DFT results

DFT-PBE gives Rh₃Pb₂Se₂ (R-3m, no. 166) a volume of 21.1 Å³ per atom.
revTPSS gives Pb2CGe (Pmn21) a volume of 25.0 Å³ per atom.
PET-OMAD-S (machine-learned potential) predicts that Cd₃SSeTe (P3m1, no. 156) ((11-20) plane strained biaxially by -2%) has a volume of 28.3 Å³ per atom.
PET-OMAD-S+D3(BJ) (machine-learned potential) gives ordered InTe₀.₅Se₀.₅ (R3m, no. 160) a volume of 29.9 Å³ per atom.
PBE+D3(BJ) gives SbB₅N₆ (R32, no. 155) a volume of 10.4 Å³ per atom.
MACE-MPA-0 (machine-learned potential) gives TiSiC₂ (P6₃mc, no. 186) (+1.6% uniaxial strain parallel to [0001]) a volume of 11.7 Å³ per atom.
MACE-MPA-0 (machine-learned potential) predicts that elemental sulfur (P3₁21, no. 152) (remark: doubtful: it relaxed to a cell whose proportions differ from the given one's by over 8%) has a volume of 37.4 Å³ per atom. When S (Fddd) is measured, the volume is 25.52 Å³/atom (diffraction).
PET-MAD-S 1.6 (machine-learned potential) gives HfNbP₂ (P-6m2, no. 187) a volume of 17.1 Å³ per atom.
rigid-ion Morse (force field) gives SrSnO3 (Imma) (at 2.5 GPa) a volume of 13.2 Å³ per atom. As measured, SrSnO3 (Pnma) at ambient pressure has a volume of 13.07 Å³/atom (diffraction).
DFT-PBE predicts that WVO₄ (Cmmm, no. 65) (AFM, alternating (010) planes) has a volume of 10.8 Å³ per atom.
PET-MAD-S 1.6 (machine-learned potential) gives CsInBrF₂ (Imm2, no. 44) a volume of 26.5 Å³ per atom.
EAM (force field) gives CoPt (Pm-3m) a volume of 12.4 Å³ per atom. As measured, CoPt (P4/mmm) has a volume of 13.34 Å³/atom (diffraction).
GFN1-xTB (tight binding) gives CoNi₃GeSi₃ (Pm, no. 6) (at p = 1.5 GPa) (remark: doubtful: it relaxed to a cell whose proportions differ from the given one's by over 8%) a volume of 13.1 Å³ per atom.
GFN1-xTB (tight binding) predicts that TaSi₄C₅ (P3m1, no. 156) has a volume of 11.8 Å³ per atom.
DFT (LDA) predicts that PtCu₃Sn₄ (P2/m, no. 10) has a volume of 18.4 Å³ per atom.
DFT (LDA) predicts that Ga₇Sb₄As₃ (R3m, no. 160) has a volume of 25.7 Å³ per atom.
PET-OMat-S (machine-learned potential) gives Na₂MgSn (P6₃/mmc, no. 194) a volume of 28.1 Å³ per atom. In the lab, Na2MgSn (P63/mmc) shows a volume of 27.85 Å³/atom (293 K, diffraction).
DFT-PBEsol gives yttrium orthoscandate (P3m1, no. 156) a volume of 12.1 Å³ per atom.
DFT-PBEsol predicts that C15 ZrV₂ has a volume of 16.0 Å³ per atom. Experimentally, it has a volume of 17.01 Å³/atom (diffraction).
PET-MAD-S 1.6 (machine-learned potential) predicts that HfWO₄ (Cmmm, no. 65) (-3% uniaxial strain parallel to [001]) has a volume of 11.8 Å³ per atom.
MACE-MPA-0 (machine-learned potential) predicts that YbMn₂SbBi (P3m1, no. 156) (-0.8% uniaxial strain parallel to [0001]) has a volume of 26.2 Å³ per atom.
DFT-PBE gives HfZrTi₂O₈ (Pm, no. 6) a volume of 12.0 Å³ per atom.
PET-MAD-S 1.6+D3(BJ) (machine-learned potential) predicts that TiWO5 (I4mm) (at 1.5 GPa) has a volume of 16.9 Å³ per atom.
PET-OMat-S (machine-learned potential) predicts that Al₃Sb (I4/mmm, no. 139) has a volume of 20.0 Å³ per atom.
MS2 predicts that B1 tantalum(IV) carbide has a volume of 11.0 Å³ per atom. Measurements on it find a volume of 11.04 Å³/atom (diffraction).
DFT-PBEsol gives VAlO₃ (R32, no. 155) (+3% uniaxial strain parallel to [11-20]) a volume of 9.3 Å³ per atom.
DFT-PBE gives Re11MnC4 (Amm2) a volume of 12.2 Å³ per atom.
PET-MAD-S 1.6 (machine-learned potential) gives Pt₂ZnCoO₄ (P2/m, no. 10) a volume of 10.7 Å³ per atom.
DFT-PBEsol predicts that CsI (Fm-3m) (+1.5% biaxial strain in the (001) plane) has a volume of 57.3 Å³ per atom. In the lab, unstrained CsI (Pm-3m) shows a volume of 47.62 Å³/atom (diffraction).
SevenNet-l3i5 (machine-learned potential) gives CsPbCl2Br (P4/mmm) (-1% uniaxial strain along [100]) a volume of 39.3 Å³ per atom.
DFT-PBEsol gives NaLiCr₂F₈ (Immm, no. 71) ((100) plane strained biaxially by +0.8%) a volume of 12.0 Å³ per atom.
DFT-PBEsol predicts that Fe2Ni (P-3m1) has a volume of 11.0 Å³ per atom.